Computed values

Ta3NiGe2Si2 in No. 25 was studied in MACE-MPA-0 (machine-learned potential) (remark: doubtful: it relaxed to a cell whose proportions differ from the given one's by over 8%; without LO-TO splitting), where its highest optical phonon frequency at Γ equals 288 1/cm. Co3PtNi2 intermetallic in No. 10 was studied in r²SCAN, where its magnetic moment equals 1.27 μ_B/atom. Within HSE06, LuCuO3 (lutetium copper oxide) in No. 57 is found to have a calculated Eg of 2.28 eV. Sc4Sb2PSe in P4/mmm was studied in PET-OMat-S (machine-learned potential), where its bulk modulus K equals 75 GPa. Within TASK, ScCr2AlO6 (scandium chromium aluminum oxide) in No. 146 is found to have a max. atomic spin moment ms of 3.075 μ_B. K2CuAgHf2S6 in Amm2 was studied in SCAN (remark: doubtful: it includes the strain energy of another functional's geometry), where its formation energy equals -1.41 eV per atom. Within HSE06, orthorhombic MgSiN2 in No. 33 (+1.6% strain applied along the [001] axis) is found to have a volume of 10.7 Å3/atom. R-Nb2O5 in No. 12 (uniaxial [001] strain of +2.4%, laterally clamped) was studied in LDA, where its average electron effective mass equals 0.63 m_e. Experimentally, Nb2O5 (α) has an electron mass of 4 m_e (oxygen-deficient, n-type, Seebeck effect). Within mTASK, beta-GaN (-0.8% strain applied along the [110] axis) is found to have a direction-averaged hole mass mh (harmonic mean) of 0.375 m_e. As measured, unstrained GaN (phase not stated) has a hole mass of 0.6 m_e (4 K). Sc4AsTeSeS in No. 10 (lattice fixed to that of Sc4SbTeSeS) was studied in PBEsol, where its mean density of states in a window of roughly ±0.2 eV centred on EF equals 0.507 states/eV per atom. EuFCl in No. 129 (+1% strain applied along the [001] axis) was studied in r2SCANh, where its magnetic moment equals 2.33 μ_B/atom. Within N12, Mg5Ir6Al intermetallic in No. 71 is found to have a mean density of states in a window of roughly ±0.4 eV centred on EF of 0.712 states/eV per atom. Pt2Ni3 intermetallic in No. 139 was studied in PBEsol, where its mean density of states in a window of roughly ±0.2 eV centred on EF equals 1.553 states/eV per atom, its spin polarization P close to the Fermi level equals -57.16 %, its G_VRH equals 104.3 GPa, its E_Hill equals 274.2 GPa, its c11 equals 408.9 GPa and its c12 equals 159.1 GPa. Within PBEsol+DMFT, YCoAlGa intermetallic in No. 36 is found to have a largest long-lived d-shell local moment in the paramagnetic state of 0.159 μ_B, a largest instantaneous d-shell magnetic moment of 1.386 μ_B and a quasiparticle mass renormalisation of 1.179. RbMnC3N3 in Fm-3m was studied in PBEsol, where its volume equals 15.3 Å3/atom. In experiments on RbMnC3N3 (P21/c), the volume is 17.48 Å³/atom (293 K, diffraction). BaYLiSe3 in Cmcm was studied in r²SCAN, where its ρ equals 4.888 g/cm³, its mean nearest-neighbour (NN) spacing equals 2.696 Å, its cell length a equals 4.253 Å, its unit-cell edge length b equals 14.03 Å, its cell length c equals 10.71 Å and its average distance from the Li site to its 4 nearest neighbors equals 2.517 Å. Within GW (G0W0@r2SCAN), Pb5CdS3Te3 in P3m1 is found to have an absorption edge at α = 10 μm⁻¹ of 1.669 eV, a reflectance at 589 nm of 50.77 %, an index of refraction n for 589 nm light of 5.545, an Im(ñ) at 589 nm of 1.489, an index of refraction n for 193 nm light of 1.187 and an Im(ñ) at 193 nm of 1.577. RuCu3Al3 intermetallic in No. 160 (+2% strain applied along the [11-20] axis) was studied in PET-MAD-S 1.6 (machine-learned potential), where its volume equals 13.6 Å3/atom. Rb3CoH6 (rubidium cobalt hydride) in No. 225 was studied in AM05, where its Poisson's ratio (Hill) equals 0.236, its longitudinal acoustic velocity (polycrystalline average) equals 3.632 km s⁻¹, its transverse sound velocity vt of the polycrystalline aggregate equals 2.134 km s⁻¹ and its Debye temperature (elastic) equals 282.5 K. Within MACE-MPA-0 (machine-learned potential), SrCaSiO4 in Cmcm is found to have a G_VRH of 87.44 GPa, an E_Hill of 214.8 GPa, a Poisson's ratio (Hill) of 0.228, a longitudinal acoustic velocity (polycrystalline average) of 7.462 km s⁻¹, a transverse sound velocity vt of the polycrystalline aggregate of 4.429 km s⁻¹ and a Debye temperature (elastic) of 643.3 K. Ti8Ni in I4/mmm was studied in PBEsol, where its volume equals 15.6 Å3/atom. Within r2SCAN+rVV10, C10H14O4Pt in No. 2 (P = 3 GPa) is found to have an average electron effective mass of 1.73 m_e. Within r²SCAN, Cs2BiSbO4 in No. 5 is found to have a frequency of the lowest Γ-point optical mode (negative values denote imaginary frequencies) of 45.53 1/cm, a mean clamped-ion dielectric constant of 3.519 and a static refractive index n(0) averaged over directions of 1.876. ordered Al0.5Ga1.5Se2Te in No. 8 was studied in HSE06, where its calculated minimum direct energy gap equals 1.821 eV.